Simulation summary

| Compound | Symmetry | Method | Volume per atom [Å^3/atom] | measured |
|---|---|---|---|---|
| WBr2Cl2 | P2/c | DFT-r2SCAN | 29.8 | - |
| Ba3CrTe5 | P63/mcm | DFT-r2SCAN | 34.3 | - |
| LiV2F6 | P321 | r²SCAN+U | 10.9 | - |
| Li4Ni3F12 | R-3 | DFT-r2SCAN | 9.8 | - |
| Li3Ge | Fm-3m | DFT-r2SCAN | 14.9 | - |
| CuTe2Cl | P21/c | r²SCAN+D4 | 27.6 | volume = 27.39 Å³/atom (diffraction) |
| CuHf2N3 | Cmcm | DFT-HSE06 | 13.8 | - |
| ZrNi2ZnBi2 | P-4m2 | DFT-r2SCAN | 19.6 | - |
| Cs2RbYbCl5 | P4/mmm | r²SCAN+rVV10 | 36.1 | - |
| Fe2IrSi | P4/nmm | DFT-r2SCAN | 12.1 | - |
| BaFe2Te4 | I4/m | r²SCAN+rVV10 | 30.9 | - |
| Na3YbF6 | P-31c | DFT-r2SCAN | 14.8 | - |
| Ba7Co2O10 | Cmce | DFT-r2SCAN | 18.1 | - |
| LiCaCo(OH)6 | P1 | r²SCAN+rVV10 | 7.8 | - |
| Li2MnBr4 | Cmmm | DFT-r2SCAN | 23.8 | - |
| SiO2 | R-3 | DFT-r2SCAN | 17.9 | SiO2 (P3221): volume = 12.57 Å³/atom (diffraction) |